DFT results

| compound | symmetry | case | theory | remark | result | experiment |
|---|---|---|---|---|---|---|
| In7Te10 | R32 | Cu substituting for In (site 3 of 3), 1 in 14 | r2SCAN | - | substitution energy 1.29 eV | - |
| La2NiGeO6 | C2/m, #12 | In_Ge, 1-in-4 replacement | HSE06 | not the ground state; doubtful: it includes the strain energy of another functional's geometry | substitution energy 3.28 eV | - |
| Co2HfSi2 | I4/mmm, #139 | Bi_Hf, 1-in-5 replacement | OFR2 | - | density of states within about 0.4 eV of the Fermi level 0.562 states/eV per atom | - |
| Mg5VO6 | C2/m, #12 | - | mBEEF | - | mean electron effective mass 0.36 m_e | - |
| YAgS2 | P2/m | (100) surface, 19.4 Å film | PBEsol | - | surface energy 0.36 J/m2 | - |
| Ge4S6TeSe | - | two-dimensional structure | r2SCAN | - | mean distance to the nearest neighbour 2.434 Å; height between the outermost atoms 3.510 Å; lattice constant a 3.425 Å; lattice constant b 12.27 Å; mean distance from Se to its 3 nearest neighbours 2.528 Å; mean distance from Te to its 3 nearest neighbours 2.856 Å | - |
| Ir2Co | C2/m | (100) surface, 4.7 Å film | SOGGA | - | net magnetic moment 0.54 μB/atom | - |
| La2AuZnSi2 | P-6m2, #187 | neutral Va_Si (next to 3 Zn), 24-atom supercell, referenced to the pure elements | r2SCAN | - | formation energy 2.50 eV | - |
| Ni5Zn2As | I4/mmm, #139 | - | PBEsol+DMFT | - | computed band gap 0.00 eV | - |
| Ta2W3C5 | Amm2, #38 | neutral Va_W (site 2 of 2), 30-atom supercell | v2-sregTM | - | density of states within about 0.4 eV of the Fermi level 0.434 states/eV per atom | - |
| Sc4RhNi2Zn | R-3m, #166 | - | BEEF-vdW | - | density of states within about 0.4 eV of the Fermi level 0.726 states/eV per atom | - |
| CoPd4Ni3 | P3m1, #156 | (11-20) face, slab thickness = 6.6 Å | PET-OMat-S (machine-learned potential) | - | surface energy 1.64 J/m2 | - |
| indium gallium zinc oxide (InGaZnO4) | R3m, #160 | B_Ga, 1-in-4 replacement | r2SCAN+D3(BJ)-ATM | - | substitution energy 1.39 eV | - |
| MgScNi | - | (001) film, about 8 Å thick (on the ordered crystal's own axes), with Cd for the outermost Mg | PBEsol | - | density of states within about 0.2 eV of the Fermi level 0.885 states/eV per atom | - |
| rock-salt magnesium selenide | - | Ti_Mg, 1-in-16 replacement | r2SCAN | - | computed widest gap near the Fermi level 1.972 eV; computed gap between filled and empty levels 0.000 eV | undoped MgSe (zinc blende, F-43m): band gap 4.05 eV (300 K) |
| YSc2Pd4In | R-3m | neutral Y-on-In antisite, 32-atom cell, from the pure elements | r2SCAN | - | formation energy 0.17 eV | - |
| Sc8P2TeSeS4 | C2/m | - | optB88-vdW | - | computed band gap 0.00 eV | - |
| HfRuSi | Pnma, #62 | (100) face, slab thickness = 12.7 Å | PBEsol | - | surface energy 2.86 J/m2 | - |
| cubic perovskite BaFeO3 | - | As_Fe, 1-in-7 replacement | PBEsol | - | substitution energy -0.02 eV | - |
| tysonite-type bismuth(III) fluoride | - | - | SevenNet-0 (machine-learned potential) | - | formation energy -2.40 eV/atom | BiF3 (phase not stated): formation enthalpy -211 kcal/mol (298 K) |
| ZrCoNiSn | F-43m, #216 | (110) face, slab thickness = 8.8 Å | LDA | doubtful: it includes the strain energy of another functional's geometry | surface energy 1.75 J/m2 | - |
| Ba3In2Ge4 | C2/m, #12 | (110) face, slab thickness = 8.4 Å | PBEsol | - | work function 2.83 eV | - |
| Fe2Pd4SeS3 | Cm, #8 | - | PET-OMat-S (machine-learned potential) | - | formation energy -0.30 eV/atom | - |
| HfPd9Zn2 | P4/mmm, #123 | In_Zn, 1-in-4 replacement | HSE06 | - | density of states within about 0.4 eV of the Fermi level 0.535 states/eV per atom | - |
| Sc5Ga2Te | Fmmm, #69 | Al_Ga, 1-in-8 replacement | LDA | - | density of states within about 0.4 eV of the Fermi level 1.192 states/eV per atom | - |
| Au6CuIn2 | P42/mnm, #136 | - | PET-OMat-S (machine-learned potential) | without LO-TO splitting | highest zone-center phonon frequency 143 cm-1 | - |
| Ag14GaSn | Amm2, #38 | neutral Va_Ag (site 4 of 7), 32-atom supercell, referenced to the pure elements | HSE06 | doubtful: it includes the strain energy of another functional's geometry | formation energy 0.75 eV | - |
| zirconium(IV) selenide (ZrSe2) | P63mc, #186 | two-dimensional structure, 1 layer thick | HSE06+D3 | - | ionization energy 6.18 eV | ZrSe2 (P-3m1): ionisation energy 6.12 eV (single crystal, (001) face, photoemission) |
| Zn2SiF8 | C2/m, #12 | (001) face, slab thickness = 8.5 Å | PBEsol | - | surface energy 0.13 J/m2 | - |
| Y5SnSe4 | I4/m | (100) surface, 4.6 Å film | PBEsol | - | surface energy 0.92 J/m2 | - |
| Sr2UCu2S5 | C2/m | (010) surface, 5.9 Å film | HSE06 | doubtful | electron affinity 3.22 eV | - |
| YCo2Ga2 | I4/mmm, #139 | - | PBEsol | without LO-TO splitting | highest zone-center phonon frequency 304 cm-1 | - |